Simulation summary

Sn$_3$GeO$_6$ in R3 by DFT (LDA) => volume 15 Å³ per atom
BaFeO$_3$ in Pm-3m by DFT-r2SCAN => volume 12 Å³ per atom [experiment: BaFeO3 (R3m): volume 13.08 Å³/atom (293 K, diffraction)]